DFT results

Q: What does r2SCAN+rVV10 give for Sn3As2Te2S4 (space group No. 166)?
A: The Te 5s orbital occupancy per atom is 1.9, the Te 5s-band center vs. VBM (occupied states) is -11.72 eV, the Te 5p orbital occupancy per atom is 4.0, the Te 5p-band center vs. VBM (occupied states) is -3.41 eV, the S 3p orbital occupancy per atom is 4.6 and the S 3p-band center vs. VBM (occupied states) is -3.78 eV.

Task: estimate the r²SCAN result for CuAl2CrTi2S8 (space group Cm).
Answer: ħω_p 0.23 eV, Fermi velocity vF (rms) 0.99 ×10⁵ m/s, λ × ρ0 997 ×10⁻¹⁶ Ω m², minimum unscreened plasma frequency 0.20 eV, Drude plasma energy (maximum over directions) 0.26 eV and resistivity × MFP along the best axis 806 ×10⁻¹⁶ Ω m²

Task: estimate the r2SCAN+rVV10 result for C14H12CdN6O2S2 (space group P21/c).
Answer: mean Bader charge on cadmium atoms 1.26 e, mean Bader charge on carbon atoms 0.44 e, mean Bader charge on oxygen atoms -1.26 e, mean Bader charge on nitrogen atoms -1.35 e, mean Bader charge on hydrogen atoms 0.24 e and mean Bader charge on sulfur atoms 0.14 e

Q: What does r²SCAN give for HfPd2F8 (space group No. 12)?
A: The density of states effective mass for electrons is 15 m_e, the electron effective density of states (Nc) at 300 K is 1.5e+21 cm^-3, the ΔE to next CB (same spin) is 0.00 eV, the effective mass (holes) is 16 m_e, the hole density-of-states effective mass is 17 m_e and the Nv at 300 K is 1.7e+21 cm^-3.

Task: estimate the r2SCAN+U+rVV10 shifted to the HSE06 gap result for VCdTlCl6 (space group No. 15).
Answer: n∞ 1.87, high-frequency dielectric constant ε∞ 3.51, index of refraction at 589 nm 1.94, optical birefringence (λ → ∞) 0.030, 589 nm birefringence 0.051 and threshold energy for direct absorption of 1 per micrometer 2.73 eV

Q: What does r²SCAN give for GaSbO4 (space group No. 14)?
A: The electron effective mass is 0.27 m_e.

Task: estimate the r²SCAN result for Cu4Ca3Si2 (space group No. 12).
Answer: Cu 3d orbital occupancy per atom 9.8, occupied Cu 3d band centre relative to EF -3.25 eV, Si 3p orbital occupancy per atom 3.9 and occupied Si 3p band centre relative to EF -2.65 eV

Task: estimate the r²SCAN result for Al6Ag6Ca (space group No. 71).
Answer: mean imaginary part of the interband dielectric function from 800 to 2500 nm 58

Task: estimate the r2SCAN+rVV10 result for CeTl3Br2Cl6 (space group No. 10).
Answer: VB1–VB2 splitting 0.30 eV

Q: What does r²SCAN give for Sc2As (space group No. 189)?
A: The Sc-3d N(EF) per eV per Sc atom is 0.64, the As-4s N(EF) per eV per As atom is 0.004 and the As-4p N(EF) per eV per As atom is 0.041.

Task: estimate the r²SCAN result for In2ZnMg (space group No. 123).
Answer: ħω_p 9.97 eV, Fermi velocity vF (rms) 15.5 ×10⁵ m/s, λ × ρ0 7.79 ×10⁻¹⁶ Ω m², minimum unscreened plasma frequency 9.51 eV, Drude plasma energy (maximum over directions) 10.19 eV and resistivity × MFP along the best axis 7.47 ×10⁻¹⁶ Ω m²

Task: estimate the r²SCAN result for G-phase Fe16Ta6Si7.
Answer: Ta 5d orbital occupancy per atom 4.1, occupied Ta 5d band centre relative to EF -2.47 eV, Fe 3d orbital occupancy per atom 6.8, occupied Fe 3d band centre relative to EF -2.69 eV, Si 3p orbital occupancy per atom 3.2 and occupied Si 3p band centre relative to EF -4.54 eV

Q: What does r²SCAN give for AgCuF3 (space group C2/c)?
A: The calculated lowest direct bandgap is 1.40 eV.

Task: estimate the r²SCAN result for In5PdSc (space group No. 123).
Answer: spectral width of the indefinite-permittivity range 0.00 eV and mean imaginary part of the interband dielectric function from 800 to 2500 nm 33

Task: estimate the HSE06 result for MoSe2 (space group No. 187).
Answer: calculated lowest direct bandgap 1.84 eV and bandgap calculated with spin–orbit coupling (SOC) 1.48 eV
Experimentally, MoSe2 (2H, P63/mmc) has a smallest direct gap of 1.69 eV (single crystal, 77 K, A exciton series limit, E perpendicular to c, exciton absorption series) and a band gap of 1.14 eV (single crystal, 300 K, photoluminescence).

Q: What does r2SCAN+rVV10 shifted to the HSE06 gap give for SrK2Br2Cl2 (space group No. 12)?
A: The n∞ is 1.67, the high-frequency dielectric constant ε∞ is 2.78, the index of refraction at 589 nm is 1.69, the optical birefringence (λ → ∞) is 0.024, the 589 nm birefringence is 0.025 and the Abbe number is 41.